Calculated properties

Calculations on wurtzite beryllium monoxide ((0001)-plane biaxial strain: -0.5%) with DFT-LDA yield a volume per atom of 6.6 A^3/atom. Experiment gives unstrained BeO (P63mc) a volume of 6.90 Å³/atom (diffraction).
With DFT (PBEsol), we obtain for GdTaO4 [P2/c] (+4.5% biaxial strain in the (100) plane) a maximum first-shell bond length around oxygen of 2.016 Å and an ε⊥ (normal to the (100) plane) of -3.280 %.
Calculations on Pt3PdSi4 [Pm, monoclinic] ((010)-plane biaxial strain: +1.5%) with DFT-LDA yield an a of 5.622 Å, a unit-cell parameter b of 3.503 Å, a lattice parameter c of 6.016 Å, a density of 11.27 g cm⁻³, an average nearest-neighbor distance ⟨dNN⟩ of 2.424 Å and a shortest Pt–neighbor distance in the first coordination shell of 2.415 Å.
Calculations on Pb2TiSiO6 [P4/mmm, tetragonal] (under 7.5 GPa) with MACE-MPA-0 (machine-learned potential) yield a volume per atom of 11.1 A^3/atom.
Calculations on TiPdSi2 [P2_1/m, monoclinic] (+2.4% equibiaxial strain in (100), other strain components zero) with TPSS yield an electronic density of states near the Fermi level (within about 0.2 eV) of 0.336 states/eV per atom.
Calculations on SnSi11 [P3m1] (-0.75% biaxial strain in the (0001) plane) with r2SCAN meta-GGA yield an electronic density of states near the Fermi level (within about 0.4 eV) of 0.059 states/eV per atom, an energy difference ΔE with respect to the unstrained lattice of 1.650 meV atom⁻¹ and an average in-plane normal stress (+ tensile, − compressive) of -1.685 GPa.
Calculations on Cd4Se3Te [R-3m, rhombohedral] with WC yield a calculated band gap Eg of 0.00 eV.
Calculations on InAlN2 [Pmc2_1, orthorhombic] (+2.4% equibiaxial strain in (001), other strain components zero) with DFT (PBE) (remark: without LO-TO splitting) yield a maximum zone-center phonon frequency (no LO-TO splitting) of 658 cm^-1.
With SevenNet-0+D3(BJ) (machine-learned potential), we obtain for hafnium dioxide (HfO2) [P4_2/nmc, tetragonal] ((001)-plane biaxial strain: +0.75%) an energy difference ΔE with respect to the unstrained lattice of 2.141 meV atom⁻¹ and an average in-plane normal stress (+ tensile, − compressive) of 4.145 GPa.
With PBE+D3(BJ), we obtain for zinc silicon nitride (ZnSiN2) [P-6m2, hexagonal] a volume per atom of 11.5 A^3/atom.
Calculations on Ti4NbN5 [Immm, orthorhombic] with SevenNet-0 (machine-learned potential) yield a lowest ω_opt(Γ) (< 0 if imaginary) of 98.15 cm^-1.
Calculations on LiCrO2 [C2/m] with HSE06 hybrid DFT yield a largest local magnetic moment (spin contribution) of 2.869 μ_B. Measurements on LiCrO2 (R-3m) find an ordered moment of 2.68 μB (for Cr, give or take 0.13).
Calculations on Cu2STe [Cm, monoclinic] with r2SCAN meta-GGA yield an electronic density of states near the Fermi level (within about 0.4 eV) of 0.712 states/eV per atom.
With GLLB-SC, we obtain for ZnTe [F-43m] (+1.5% biaxial strain in the (110) plane) a calculated band gap Eg of 1.83 eV. In the lab, unstrained ZnTe (sphalerite, F-43m) shows a band gap of 2.25 eV (at Γ).
With SCC-DFTB+LJ (tight binding), we obtain for an ultrathin sheet of carbon (C) (in-plane strain: +0.8%, biaxial) a lowest ω_opt(Γ) (< 0 if imaginary) of 793.4 cm^-1.
With DFT-LDA, we obtain for L11 NiCu [R-3m, rhombohedral] a volume per atom of 10.4 A^3/atom.
With DFT (PBE), we obtain for SiSb2O7 [P6_3/m, hexagonal] a lowest ω_opt(Γ) (< 0 if imaginary) of 43.22 cm^-1, an average electronic part of the relative permittivity of 3.771 and a polarization-averaged long-wavelength refractive index of 1.942.
With PET-OMat-S (machine-learned potential), we obtain for Cd3Hg2S2Te3 [Cm, monoclinic] ((001)-plane biaxial strain: +3%) an energy difference ΔE with respect to the unstrained lattice of 7.103 meV atom⁻¹ and an average in-plane normal stress (+ tensile, − compressive) of 1.153 GPa.
With DFT (PBE), we obtain for Sc5PtSb3 [P63/mcm] a density of 6.658 g cm⁻³, an average nearest-neighbor distance ⟨dNN⟩ of 2.878 Å, an a of 8.715 Å, a lattice parameter c of 5.954 Å and a mean Pt-site bond distance (CN = 6) of 2.735 Å.
Calculations on anti-Ruddlesden-Popper Sr4P2O with r2SCAN meta-GGA yield a formation energy of -1.78 eV per atom.
With r2SCAN meta-GGA, we obtain for InGa2PAs2 [P3m1, trigonal] (+3% [11-20] uniaxial strain) a volume per atom of 24.1 A^3/atom.
Calculations on Zr2CrCN2 [P-3m1, trigonal] with PET-OMat-S (machine-learned potential) yield a C44 of 159.3 GPa, a polycrystalline Poisson's ratio ν (Hill average) of 0.238, a vL (polycrystal) of 8.154 km/s, a shear sound speed (polycrystalline) of 4.784 km/s and a Debye temperature from elastic constants of 704.1 K.
With rev-vdW-DF2, we obtain for W3MoSe8 [P-6m2] (+2% uniaxial strain along [11-20]) (remark: doubtful) an electron band mass of 0.58 m0.
Calculations on Sn2GeSiO8 [Imm2, orthorhombic] with r2SCAN meta-GGA yield an a of 6.423 Å, a unit-cell parameter b of 6.461 Å, a lattice parameter c of 5.992 Å, a density of 6.225 g cm⁻³ and an average nearest-neighbor distance ⟨dNN⟩ of 1.858 Å.